Calculated properties

PET-MAD-S 1.6 (machine-learned potential) predicts that MgPt2Ga (P4/mmm) (remark: without LO-TO splitting) has a highest zone-center phonon of 301 cm-1.

r2SCAN meta-GGA predicts that cubic Laves phase Co2Nb (ε_[111] = +2%, uniaxial) has a lowest optical phonon at the zone centre (negative if imaginary) of -81.11 cm⁻¹.

TM predicts that SnFeCo2 (P4/mmm) has a density of states within about 0.2 eV of the Fermi level of 0.449 states/eV per atom, a mean Fermi velocity of 4.145 10⁵ m/s, a spin polarisation near the Fermi level of -13.75 % and a largest spin moment on one atom of 2.922 μB.

rVV10 gives TiO3 (Cmcm) (remark: doubtful) a hole mass (harmonic mean over directions) of 3.434 m_e.

HSE06 hybrid DFT gives CuNiAuHf (Pmmm) a calculated band gap of 0.0 eV.

DFT (PBEsol) predicts that Cd2AuAg (Fm-3m) has a volume of 18 Å³/atom. Experiment gives it a volume of 18.35 Å³/atom (diffraction).

r2SCAN meta-GGA predicts that HfAgGa2 (P4/mmm) (on the lattice of NbAgGa2) has a density of states within about 0.2 eV of the Fermi level of 0.286 states/eV per atom, a Drude plasma energy (mean over directions) of 5.599 eV, a Drude plasma energy (in the basal plane) of 5.049 eV, a Drude plasma energy (along c) of 6.561 eV, a resistivity times mean free path, ρλ (mean over directions) of 13.52 10⁻¹⁶ Ω m² and a resistivity times mean free path, ρλ (in the basal plane) of 17.42 10⁻¹⁶ Ω m².

PET-OMat-S (machine-learned potential) predicts that VNbC (P21/m) has a formation energy of -0.4 eV/atom.